Within r2SCAN+rVV10, the band of the Mo-Cl stretch of Cl bonded to Mo (mixed with the skeletal bend at Mo bonded to Cl and three O; one mode per cell) at the reacting site after the step O-H* + MoO2Cl2 → O-MoO2Cl* + HCl on hydroxylated bixbyite In₂O₃(111) surface with 3.4 bridging OH/nm² (in-plane cell area of 1.8 nm²) (remark: not checked against measurements; the product may have lower forms) is found to have an infrared intensity (per cell, field normal to the surface) of 68 km/mol. Within B3LYP-D4/C-PCM, aqueous-phase Hf–O bond scission in the HfO₂ cluster model Hf(OH)₃-OHf(OH)₃ by CH3COOH (with 3 extra explicit water molecules and 1 M etchant, route where the new group first attaches to the metal) (remark: this method missed its lab check; the metal has fewer neighbors than in many solids, so may react far more easily than its film; the metal may hold too few waters; ωB97M-V's barriers on metals are below measured ones; forms with a further bridge, which can be much lower, were left out) is found to have a Gibbs energy rise at 25 °C (between the two points that set ωB97M-V's barrier) of 45.5 kJ/mol. a substitutional nitrogen impurity (N_O) in amorphous In-Ga-Zn-O of composition In:Ga:Zn = 5:1:3 (O site with Ga–O = 1.88 Å and In–O = 2.16, 2.18, 2.23 Å before defect formation) was studied in r²SCAN (remark: a learned potential made the glass; not checked against measurements, and a related check on crystals missed; a single hole may be bound too weakly; one site in one model), where its effective correlation energy U equals 0.30 eV. Within PBEsol + Boltzmann transport, F-adsorbed hcp Ru(101̄1) surface with one F adatom per surface cell (as-cut d12 = 0.34 Å, 105 Å² surface cell) (remark: the same calculation in r2SCAN missed its lab check) is found to have a diffuseness 1 - p of electron scattering (share of drift momentum lost, 0 if specular) of 0.614, an added resistivity times thickness per surface of a thick film (averaged over current directions) of 5.56 μΩ cm nm, an added resistivity times thickness per surface of a thick film (current along [1-210]) of 5.16 μΩ cm nm, an added resistivity times thickness per surface of a thick film (current along [10-1-2]) of 5.96 μΩ cm nm, a diffuse-scattering cross-section per defect of 10.0 Å² and a rise in resistivity times thickness over the clean surface's, scaled to one defect per nm² of 0.91 μΩ cm nm. orthorhombic HfCoP in Pnma (lattice parameters b < a < c) was studied in r²SCAN, where its lattice constant a equals 6.240 Å, its lattice constant b equals 3.652 Å and its lattice constant c equals 7.048 Å. As measured, it has a = 6.295, b = 3.668, c = 7.175 Å (on the paper's own axes). Ca-substituted perovskite SrTiO₃ (5 Ca on Sr sites per 8 formula units) (one quasi-random supercell, stress: none, space group: Pm, pseudocubic axes: a ≤ b ≤ c) was studied in LDA (remark: the same calculation in PBEsol on the r2SCAN+rVV10 structure missed its lab check), where its optical permittivity along a equals 6.30, its optical permittivity along b equals 6.23 and its optical permittivity along c equals 6.27. hexagonal LuAgSn in P6₃mc (r2SCAN lattice parameters and atomic positions) was studied in r²SCAN, where its mean Fermi velocity equals 6.25 ×10⁵ m/s. Within B2GP-PLYP-D3(BJ)//ωB97X-D3(BJ), the gas-phase dissociative electron attachment e⁻ + GeCl(OMe) → GeCl + OCH3⁻ (remark: not checked against measurements) is found to have a thermochemical threshold energy at 0 K of 2.48 eV. An O atom (bonded to 1 In, 1 Ga and 1 Zn; 2.08 Å from the defect) at an O vacancy holding two H (charge +2; as one H on metal and a hydroxyl; the missing O was bonded to 2 In, 1 Ga and 1 Zn; nearest metals Ga at 1.8 Å, In at 2.2 Å, Zn at 2.5 Å, In at 2.5 Å and In at 3.6 Å) in a-InGaZnO (In:Ga:Zn = 2:3:1) was studied in HSE06 on r2SCAN geometries (remark: such values missed their lab check; a learned potential made the glass), where its quadrupole coupling C_Q of ¹⁷O equals 4.53 MHz. a single Rh adatom on two layers of pseudomorphic Co on Rh(111) was studied in RPBE (remark: not checked against measurements; it's partly embedded in the top layer; the added element's arrangement is assumed), where its hopping diffusion barrier in the easiest direction equals 0.243 eV and its barrier for exchange with a surface atom equals 0.615 eV. the acid-hydrolytic rupture of the Si–N linkage of Si(NH₂)₃-NHSi(NH₂)₃ (a molecular model of silicon nitride) by H₃O⁺ in aqueous media (associative pathway, 3 additional explicit waters, etchant concentration 1 mol/L) was studied in LC-ωPBE-D3(BJ)/SMD//B3LYP-D4 (remark: this method missed its lab check), where its Gibbs energy of the fourth intermediate relative to the separated reactants (adduct, 25 °C) equals -39.2 kJ/mol, its Gibbs energy of the fifth intermediate relative to the separated reactants (adduct, 25 °C) equals -72.7 kJ/mol, its Gibbs energy of the sixth transition state relative to the separated reactants (Si-N breaks, 25 °C) equals -37.4 kJ/mol and its Gibbs energy of the product complex relative to the separated reactants (25 °C) equals -131.2 kJ/mol. Within r²SCAN, an O atom (neighbours Ga at 1.82 Å (which has 4 O), Zn at 1.90 Å (5 O), Zn at 2.03 Å (4 O), Zn at 2.22 Å (5 O)) in a-InGaZnO (In:Ga:Zn = 1:1:2) (defect-free quenched configuration #4) (remark: not checked against measurements; a learned potential made the glass) is found to have an initial-state O 1s binding-energy shift (relative to its element's mean in the defect-free film) of -0.54 eV.